DFT results

At the LDA (VWN) level, Al1 Nb2 W1 [P4/mmm] shows a theoretical bandgap of 0.00 eV.
At the HSE12+SOC level, TaVN2 [Pmma] shows a theoretical bandgap of 0.00 eV.
At the vdW-DF-C09 level, Cs1 La1 Te2 [R3m] shows a theoretical bandgap of 1.71 eV.
According to vdW-DF3-opt2, GeI2 [R-3m] has a theoretical bandgap of 1.89 eV. In the lab, GeI2 (P-3m1) shows a band gap of 2.59 eV (optical measurement).
According to GGA-PBEsol, Al5 Mn1 [P-62m] has a theoretical bandgap of 0.00 eV.
According to LDA (VWN), Pd1 Pt1 Rh1 Zr1 [Pmmm] has a theoretical bandgap of 0.00 eV.
According to HSE, Mn2 N1 [P6_3/mmc] (+2.4% equibiaxial strain in (0001)) has a theoretical bandgap of 0.00 eV.
According to HISS, La2Ni8SiGe [Immm] has a theoretical bandgap of 0.00 eV.
According to LDA+U, rutile TaO2 has a theoretical bandgap of 0.00 eV. In experiments on TaO2 (P42/mnm), the band gap is 0.3 eV (film, spectroscopic ellipsometry).
At the M05-2X level, Ag1 In5 Te8 [P-42m] shows a theoretical bandgap of 3.47 eV. In the lab, Ag1 In5 Te8 (P-42m) shows a band gap of 1.11 eV (optical).
According to r²SCAN, As1 Ca4 Cu4 Sb3 [I4mm] has a theoretical bandgap of 0.00 eV.
According to LAK, Al1 N3 Sc2 [I4/mmm] (+2% biaxial strain in (001), no Poisson relaxation) has a theoretical bandgap of 0.97 eV.
According to r²SCAN, Mo1 S6 Sn1 W1 [Cm] has a theoretical bandgap of 0.52 eV.
According to LDA, As1 Ga3 N2 [I-4m2] has a theoretical bandgap of 0.00 eV.
At the TPSS level, Cu2 W1 [I4/mmm] (at the lattice parameters of TaCu2) shows a theoretical bandgap of 0.00 eV.
At the PBEsol+DMFT level, As4 Ba1 Co2 Rh2 Sr1 [C222] shows a theoretical bandgap of 0.00 eV.
At the GW (G₀W₀@PBE) level, GaAl3N4 [R3m] (-1% biaxial strain in the (0001) plane) shows a theoretical bandgap of 4.01 eV. In experiments on Al0.75Ga0.25N (alloy, wurtzite, P63mc), the band gap is 5.25 eV (film, 300 K, deep-UV photoluminescence).
According to HSE, Y2ZrScP2 [Immm] (+0.8% biaxial strain in the (001) plane) has a theoretical bandgap of 0.00 eV.
At the PBEsol+D3 level, S1 Te5 Zn6 [Cm] (-1% equibiaxial strain in (001)) shows a theoretical bandgap of 0.91 eV.
At the mBEEF level, La2 P2 Pd1 Pt1 [P-6m2] shows a theoretical bandgap of 0.00 eV.
At the BLYP level, Al4InNPAs3 [Cm] shows a theoretical bandgap of 0.81 eV.
According to r2SCAN+rVV10, Co1 Ni1 S2 [P-4m2] (+0.5% [100] uniaxial strain) has a theoretical bandgap of 0.00 eV.
At the HSE06+D3(BJ) level, Br6 Ca2 Pb1 [C2/m] (+2.4% equibiaxial strain in (001)) shows a theoretical bandgap of 4.17 eV.
According to HSE, O3 Sn1 Sr1 [C2/m] (at the lattice parameters of CaSnO3) has a theoretical bandgap of 4.10 eV. In experiments on unstrained O3 Sn1 Sr1 (Pnma), the optical gap is 4.1 eV (roughly, an indirect gap, at an unstated temperature).